Calculated properties

2H-SiC in P63mc, neutral Li interstitial, under +1.5% of biaxial strain in the (0001) plane, 36-atom cell by DFT (PBE) -> largest shift of a host atom 0.104 Å
BiPd(11-20) surface in P6_3/mmc, 4.3 Å film by DFT (PBEsol) -> mean distance to the nearest neighbour 2.674 Å, distance between the film's outermost nuclei 2.664 Å, shortest distance between two atoms 2.674 Å
B4N3P in Cm by DFT (PBE) -> hole mass (harmonic mean over directions) 0.324 m_e, shear modulus (Hill average) 259.3 GPa, Young's modulus (Hill average) 592.9 GPa, Poisson's ratio (Hill average) 0.143, Vickers hardness (empirical estimate) 39.16 GPa
Ta2O5 (tantalum(V) oxide) in Cmmm by DFT (PBE) -> volume 14 Å³/atom; vs expt.: Ta2O5 (Pmmm): volume 12.73 Å³/atom (diffraction)
BaAu2 in P6/mmm, neutral vacant Ba site (VBa), 36-atom cell by DFT (PBEsol) -> density of states within about 0.4 eV of the Fermi level 0.284 states/eV per atom
TiN (titanium mononitride), (0 0 1) surface plane, 10.6 Å film by DFT (PBE) -> work function 2.9 eV; vs expt.: TiN (Fm-3m): work function 3.75 eV
normal spinel magnesium orthostannate in Fd-3m by PBE+D3(BJ) -> formation energy -2.4 eV/atom
KYF4 (potassium yttrium tetrafluoride) in R-3m, (11-20) surface plane, 10.1 Å film by DFT (PBE) -> electron affinity 1.3 eV
LiTi2O4 in I4_1/amd, neutral O interstitial (O_i), 28-atom cell by DFT (PBEsol) -> largest shift of a host atom 1.060 Å
CuPt-ordered Ga2PAs(11-20) surface, 5.9 Å film by PBEsol+D3(BJ) -> electron affinity 4.9 eV
hexagonal-diamond germanium, neutral Ge interstitial (Ge_i), 48-atom cell by r2SCANh (remark: doubtful) -> net spin moment of the cell 2 μB
SnSi4C5 in R3m, neutral Si vacancy (site 4 of 4), 40-atom cell, from the pure elements by WC (remark: doubtful: it includes the strain energy of another functional's geometry) -> formation energy 7.0 eV
WMoTe4 in Cm by BLYP (remark: doubtful) -> mean electron effective mass 0.94 m_e
cubic double perovskite barium zinc tungstate, neutral vacant Zn site (VZn), 40-atom cell by DFT (PBEsol) (remark: doubtful: the moment doesn't fit the electron count, so bands are partly filled on this k-mesh) -> net spin moment of the cell 1.891 μB, largest spin moment on one atom 0.140 μB
Hf2Zr2C3N in C2/m, Nb substituting for Zr, under +0.8% of biaxial strain in the (10-10) plane (on the ordered crystal's own axes), 12.5% Nb by DFT (PBE) -> density of states within about 0.4 eV of the Fermi level 0.210 states/eV per atom
Pt3ZnO6 in Cmmm by SevenNet-0 (machine-learned potential) -> formation energy -0.7 eV/atom
Ca3NSb in Pm-3m, As substituting for Sb, 1 in 7 by DFT (PBEsol) -> substitution energy 0.1 eV
CdBiO2Cl in P21/m by PBE+D3(BJ) -> volume 19 Å³/atom; vs expt.: volume 18.65 Å³/atom (293 K, diffraction)
GeSi3O8 in C2, neutral Si vacancy (site 2 of 2), 24-atom cell, from the pure elements by DFT (PBEsol) (remark: doubtful) -> formation energy 16.0 eV
β-Si3N4 in P63/m, (0001) surface, 5.8 Å film by revPBE+D3 -> theoretical smallest direct gap 2.154 eV; vs expt.: bulk Si3N4 (Fd-3m): band gap 4.85 eV (powder, soft X-ray emission and absorption)
CuScAsCl in R3m, sheet, 1 layer by PBE+D3(BJ) -> cleavage energy 0.4 J/m2
Sr6GaN5 in P6_3/mcm, C replacing N (CN) (3-fold site), 1 in 10 by DFT (PBE) -> net spin moment of the cell 1 μB, largest spin moment on one atom 0.364 μB
BiSbSeTe2 in C2/m, nanosheet, 2 layers by PBE+D3(BJ) -> mean electron effective mass 0.08 m_e
Ti2NbCo9 in Cmmm by DFT (PBEsol) -> density of states within about 0.4 eV of the Fermi level 1.316 states/eV per atom